crystal & space group & case & method & remark & result & expt. \\
\hline
orthorhombic TiLa2O5 & - & (001) biaxial strain, ε = +1% & PET-MAD-S 1.6 (machine-learned potential) & - & volume 15.6 Å³ per atom & unstrained TiLa2O5 (Pnma): volume 15.32 Å³/atom (diffraction) \\
CdCl2-type nickel(II) chloride & - & (0001) biaxial strain, ε = +2% & HSE06 & - & theoretical band gap 4.08 eV & unstrained NiCl2 (R-3m): band gap 4.7 eV (single crystal, 100 K, photoconductivity) \\
PtTaGe & P4/nmm, #129 & at 6 GPa & PBE & - & density of states within about 0.2 eV of the Fermi level 0.667 states/eV per atom & - \\
Sn2In2CuAg3 & Pm, #6 & (100) biaxial strain, ε = +0.8% & PBE & - & longest distance from Sn to its first shell of neighbours 3.749 Å; strain normal to the (100) plane -1.060 % & - \\
In2AsP & P-4m2, #115 & +1% uniaxial deformation along [001] & PBE & - & energy relative to the unstrained cell 0.443 meV/atom; uniaxial stress, positive in tension 0.508 GPa & - \\
CuO (copper(II) oxide) & P42/mmc, #131 & - & PBE+D3(BJ) & - & density of states within about 0.2 eV of the Fermi level 0.553 states/eV per atom; mean Fermi velocity 2.996 10⁵ m/s & - \\
HfTi2CN2 & Immm, #71 & (100) biaxial strain, ε = -1.6% & PBEsol & - & longest distance from N to its first shell of neighbours 2.184 Å; strain normal to the (100) plane 0.925 % & - \\
Cu2Ir & I4/mmm, #139 & -1.5% equibiaxial strain in (110), other strain components zero & PBEsol & doubtful & mean in-plane stress, positive in tension -8.008 GPa & - \\
Sc2AlN3 & P-3m1 & - & PBEsol & without LO-TO splitting & highest zone-center phonon 698 cm⁻¹ & - \\
CrMnTe2 & P4/mmm & - & SevenNet-l3i5 (machine-learned potential) & - & volume 23.6 Å³ per atom & - \\
Co6ZrGe3Si3 & P-6m2, #187 & (0001) biaxial strain, ε = +1% & PBEsol & - & lattice constant a 4.968 Å; lattice constant c 7.568 Å; density 7.668 g/cm³; mean distance to the nearest neighbour 2.376 Å; shortest distance from Co to its first shell of neighbours 2.339 Å; longest distance from Co to its first shell of neighbours 2.572 Å & - \\
AlInPAs & R3m, #160 & -1.5% equibiaxial strain in (0001), other strain components zero & SevenNet-l3i5 (machine-learned potential) & - & lowest optical phonon at the zone centre (negative if imaginary) 73.67 cm⁻¹ & - \\